First-principles data

RhAl$_{2}$ [No. 189], (10$\bar{1}$0) facet, 18.4 Å thin film by HSE -> DOS near E$_{F}$ (about ±0.2 eV) 0.297 states/eV per atom
Hf2N [Pnnm], (001) surface, 4.8 Å film by r²SCAN -> DOS near E$_{F}$ (about ±0.2 eV) 0.813 states/eV per atom
CaRuGa$_{2}$ [No. 62], (100) facet, 7.3 Å thin film by r²SCAN -> DOS near E$_{F}$ (about ±0.2 eV) 0.483 states/eV per atom
Zr$_{4}$AuAg [No. 123], (110) facet, 6.9 Å thin film by SG4 -> DOS near E$_{F}$ (about ±0.2 eV) 1.579 states/eV per atom
Zr3VSe8 [R-3m], sheet, 1 layer by r2SCAN+D3(BJ) -> DOS near E$_{F}$ (about ±0.2 eV) 0.308 states/eV per atom, degree of spin polarisation around E$_{F}$ 74.87 %, largest local spin magnetic moment μ$_{spin}$ 1.496 μB
Fe$_{2}$CoPd$_{3}$ [No. 123] by GGA-PBEsol -> DOS near E$_{F}$ (about ±0.2 eV) 0.853 states/eV per atom, degree of spin polarisation around E$_{F}$ -67.55 %, G$_{VRH}$ 93.42 GPa, E$_{Hill}$ 242.6 GPa, elastic stiffness constant C$_{11}$ 373.3 GPa, elastic stiffness constant C$_{12}$ 75.92 GPa
USbTe [No. 129] by LDA -> DOS near E$_{F}$ (about ±0.2 eV) 2.779 states/eV per atom, degree of spin polarisation around E$_{F}$ 89.73 %, largest local spin magnetic moment μ$_{spin}$ 2.259 μB; vs expt.: ordered moment 1.93 μB (tetragonal P4/nmm, single crystal, for U, magnetization)
Ba$_{3}$Ge$_{4}$ [No. 71], (010) facet, 7.5 Å thin film by r²SCAN -> DOS near E$_{F}$ (about ±0.2 eV) 0.512 states/eV per atom
MgAg2Cu [I4/mmm] by HSE -> DOS near E$_{F}$ (about ±0.2 eV) 0.242 states/eV per atom, mean magnitude of the group velocity on the Fermi surface 14.66 10⁵ m/s
Si$_{4}$C [No. 166], (11$\bar{2}$0) facet, 7.0 Å thin film by r²SCAN (remark: doubtful) -> DOS near E$_{F}$ (about ±0.2 eV) 0.336 states/eV per atom
ScZrTe [No. 129], (101) facet, 10.9 Å thin film by LDA -> DOS near E$_{F}$ (about ±0.2 eV) 1.232 states/eV per atom
La2Fe2Al2C [C2/m] by HISS+SOC -> DOS near E$_{F}$ (about ±0.2 eV) 0.306 states/eV per atom